First-principles data

compound & symmetry & functional & result & measured \\
\hline
TmPt5 & F-43m & r²SCAN & energy of formation -0.7 eV per atom & - \\
rhombohedral Ba$_{2}$MnReO$_{6}$ & #166 & PBE+U & largest atomic moment 4.19 μB; magnetisation 0.32 T; size of the spin polarisation at Fermi level 100 %; lead of parallel spins over the best other order 44 meV per magnetic atom & Ba2MnReO6 (Fm-3m): saturation moment per atom = 0.391 μB \\
orthorhombic lithium metaphosphate & #57 & r2SCAN+D4 & energy of formation -2.5 eV per atom & LiPO3 (monoclinic, P2/c): formation enthalpy = -1254.8 kJ/mol (298 K) \\
orthorhombic KSrMn$_{2}$O$_{5}$ & #26 & r²SCAN & net moment 0.1 μB per atom & - \\